Simulation summary

ordered Zr0.5Hf0.5Ge in Pmmm, orthorhombic | PET-MAD-S 1.6 (machine-learned potential) | ΔH_f: -0.5 eV/atom
Sc2TaVAl2As2 in Pm, monoclinic, (1+1) SL | optB86b-vdW | DOS within ~0.4 eV of E_F: 0.470 states/eV per atom
ordered CsSn0.5Ge0.5I2Br in Pmmm, orthorhombic, (2+2) SL | PBEsol | mean nearest-neighbour (NN) distance of tin for a coordination number of 6: 3.043 Å
HfZrCN in P3m1, trigonal, (2+2) SL | LDA | DOS within ~0.4 eV of E_F: 0.251 states/eV per atom
CdHgZn2Se2Te2 in Pmm2, 1 + 1 superlattice | RPBE | electron effective mass: 0.05 mₑ
TaWS4 in P-6m2 | r2SCAN+rVV10 | ΔH_f: -1.1 eV/atom
CoNiGe4 in R-3m, rhombohedral | PBEsol | cell volume per atom: 15 Å3/atom
Pt2BiSn in P-6m2, hexagonal | r2SCAN | DOS within ~0.4 eV of E_F: 0.382 states/eV per atom
CaCl2 in Fm-3m | SCAN | cell volume per atom: 25 Å3/atom; vs measured: CaCl2 (Pnnm): volume 28.09 Å³/atom (diffraction)
CdInAlS4, 2D form, bilayer, one layer rotated by 180°, S over deeper-lying S | RPBE+D3 | calculated min. direct gap: 1.043 eV
LaScLu2O6 in P3m1, 1 + 1 superlattice | MACE-MPA-0 (machine-learned potential) | ΔH_f: -3.6 eV/atom
FeRuCo2Ni2 in Pm, monoclinic, (1+1) SL | r2SCAN | DOS within ~0.4 eV of E_F: 1.060 states/eV per atom | spin polarization near the Fermi level: -56.61 % | maximum atom-resolved spin moment: 2.866 μB
Ag2AuAs in Cmcm, orthorhombic | PBE | cell volume per atom: 21 Å3/atom
In2Al2As2BiSb in Pmm2, 1 + 1 superlattice | PBEsol | mass per unit volume: 5.465 g/cc | nearest-neighbor distance averaged over all atoms: 2.595 Å | a: 4.376 Å | b-axis lattice constant: 8.632 Å | lattice parameter c: 6.148 Å | mean nearest-neighbour (NN) distance of antimony for a coordination number of 4: 2.713 Å
ordered Hf0.5Zr0.5WN2 in P-6m2, hexagonal, (1+1) SL | MACE-MPA-0 (machine-learned potential) | elastic constant C44: 77.96 GPa | ν (Hill average): 0.307 | longitudinal wave velocity of the polycrystalline aggregate: 5.209 km/s | speed of sound (shear waves, polycrystal): 2.749 km/s | Debye temperature Θ_D from the average sound velocity: 411.8 K
Li4BaNaSi2 in Pmm2, orthorhombic, (1+1) SL | PBE | ΔH_f: -0.2 eV/atom
K2CdPbPSb in Pc, monoclinic, (2+2) SL | PET-OMAD-S (machine-learned potential) | bulk modulus B_0: 20 GPa
GaSe, 2D form | MACE-MPA-0+D3(BJ) (machine-learned potential) | ΔH_f: -0.5 eV/atom
AsSbSe2Te, 2D form, bilayer, one layer rotated by 180°, Se directly above Se | PBE+D3(BJ) (remark: doubtful) | E_vac − E_CBM: 4.9 eV
Bi2Se3, 2D form, bilayer, parallel stacking, Se over Se | PBE+D3(BJ) | a: 4.115 Å | nearest-neighbor distance averaged over all atoms: 2.898 Å | z_max − z_min of the atomic positions: 17.58 Å | vertical separation of the two layer centers: 10.54 Å
HfTiZr2N4 in Cm, 1 + 1 superlattice | r2SCAN | DOS within ~0.4 eV of E_F: 0.365 states/eV per atom
Rb2Li2SeS in P21/m, 2 + 2 superlattice | r2SCAN | ΔH_f: -1.4 eV/atom
ordered HfSTe0.5Se0.5 in P2/m, monoclinic, (2+2) SL | r2SCAN+D3(BJ) | mass per unit volume: 6.781 g/cc | nearest-neighbor distance averaged over all atoms: 2.611 Å | a: 6.439 Å | b-axis lattice constant: 3.717 Å | lattice parameter c: 12.85 Å | β (conventional cell): 91.95 degrees
NbS2, 2D form, 2L, parallel, top-layer S over bottom-layer Nb | PBE+D2 | DOS within ~0.2 eV of E_F: 0.580 states/eV per atom